First-principles data

tetragonal VCr7 (space group I4/mmm) (pressure: 2 GPa) was studied in HISS, where its volume equals 11 Å³/atom.
Within PBEsol, MoCo2NiSi5 (space group Cm) is found to have a volume of 13 Å³/atom.
Ta2PdNiSi4 (space group Pm) was studied in r2SCAN, where its volume equals 15 Å³/atom.
tetragonal Nb2Si3C5 (space group I-4m2) was studied in PBEsol, where its volume equals 12 Å³/atom.
Within CHGNet 0.3.0 (machine-learned potential), cubic Pd7Pb (space group Fm-3m) (pressure: 2 GPa) is found to have a volume of 16 Å³/atom.
In experiments on unstrained MgTe (P63mc), the volume is 33.00 Å³/atom (diffraction). cubic MgTe (space group F-43m) (ε_[111] = -4.5%, uniaxial) was studied in PET-MAD-S 1.6 (machine-learned potential), where its volume equals 33 Å³/atom.
tetragonal Au4Ag (space group I4/m) was studied in SevenNet-l3i5 (machine-learned potential), where its volume equals 18 Å³/atom.
MoSe2 (space group P-6m2) (at 1.5 GPa) was studied in HSE06+D3, where its volume equals 21 Å³/atom.
As measured, unstrained C26H16O2 (P21/c) has a volume of 10.26 Å³/atom (296 K, diffraction). Within r2SCAN+D3(BJ)-ATM, monoclinic C26H16O2 (space group P21/c) (+2% biaxial strain parallel to (010)) is found to have a volume of 10 Å³/atom.
As measured, unstrained C2H18CdN2O12S2 (P-1) has a volume of 9.09 Å³/atom (293 K, diffraction). Within HSE06+D3, triclinic C2H18CdN2O12S2 (space group P-1) (+0.8% biaxial strain parallel to (001)) is found to have a volume of 9 Å³/atom.
MgZr3C2 (space group P63/mmc) was studied in r2SCAN, where its volume equals 17 Å³/atom.
Within MACE-MPA-0+D3(BJ) (machine-learned potential), Ba2UNiO6 (space group Fm-3m) is found to have a volume of 15 Å³/atom.
tetragonal Ga5P2As3 (space group I-4m2) was studied in r2SCAN, where its volume equals 22 Å³/atom.
monoclinic CaMg5ZnCu (space group C2/c) was studied in r2SCAN, where its volume equals 22 Å³/atom.
In the lab, Ge (Fd-3m) shows a volume of 22.64 Å³/atom (298 K, diffraction). Ge (space group Pm-3n) was studied in GFN1-xTB (tight binding), where its volume equals 19 Å³/atom.
Within r2SCAN, tetragonal Sc2FeAl4Ga2 (space group I4/mmm) is found to have a volume of 17 Å³/atom.